{"compound": "N", "space_group": "R-3c, #167", "system": "+1.2% [1-100]/[11-20] shear strain", "method": "DD-RSH-CAM", "calculated band gap [eV]": 14.95, "observed": "N2 (Pa-3): optical gap 8.5 eV (film, 6 K, VUV absorption)"}